First-principles data

crystal & space group & functional & remark & result & lab value \\
\hline
hexagonal ReB2 & P6_3/mmc & LDA & - & elastic constant C33 1097 GPa; elastic constant C44 285 GPa; elastic constant C66 254 GPa & C33 1023 GPa (hexagonal ReB2 type, 295 K, resonant ultrasound spectroscopy), C44 269 GPa (hexagonal ReB2 type, 295 K, resonant ultrasound spectroscopy), C66 241 GPa (hexagonal ReB2 type, 295 K, resonant ultrasound spectroscopy) \\
nantokite (CuCl) & - & B3LYP & - & elastic constant C33 49.7 GPa; elastic constant C44 17.9 GPa; elastic constant C66 17.9 GPa & C44 15.35 GPa (sphalerite) \\
hexagonal InN & - & HSEsol & - & elastic constant C33 249 GPa; elastic constant C44 56.0 GPa; elastic constant C66 62.3 GPa & InN (P63mc): C33 265 GPa (film, grazing-incidence inelastic x-ray scattering), C44 55 GPa (film, grazing-incidence inelastic x-ray scattering), C66 58 GPa (film, grazing-incidence inelastic x-ray scattering) \\
ZnWO4 & P2/c & HSE06+D3 & - & elastic constant C33 308 GPa; elastic constant C44 72.4 GPa; elastic constant C66 29.2 GPa & - \\
NaOsO3 & Pnma & BEEF-vdW & - & elastic constant C33 258 GPa; elastic constant C44 67.9 GPa; elastic constant C66 73.0 GPa & - \\
CoCO3 & R-3c & revPBE+D3 & D3 may have made this false & elastic constant C33 146 GPa; elastic constant C44 48.6 GPa; elastic constant C66 64.8 GPa & - \\
LaPO4 & P2_1/c & BLYP & - & elastic constant C33 134 GPa; elastic constant C44 41.7 GPa; elastic constant C66 41.8 GPa & - \\
AuGa2 & Fm-3m & LAK & - & elastic constant C33 74.4 GPa; elastic constant C44 28.3 GPa; elastic constant C66 28.3 GPa & - \\
half-Heusler HfCoSb & F-43m & RPBE & - & elastic constant C33 257 GPa; elastic constant C44 70.0 GPa; elastic constant C66 70.0 GPa & - \\
CeNiC2 & Amm2 & r2SCAN+D3 & - & elastic constant C33 259 GPa; elastic constant C44 120 GPa; elastic constant C66 77.4 GPa & - \\
NdB6 & Pm-3m & LDA & - & elastic constant C33 500 GPa; elastic constant C44 72.4 GPa; elastic constant C66 72.4 GPa & C44 59 GPa (single crystal, 200 K, ultrasonic) \\
Cu3SbSe4 & I-42m & r2SCAN & - & elastic constant C33 85.2 GPa; elastic constant C66 31.4 GPa & - \\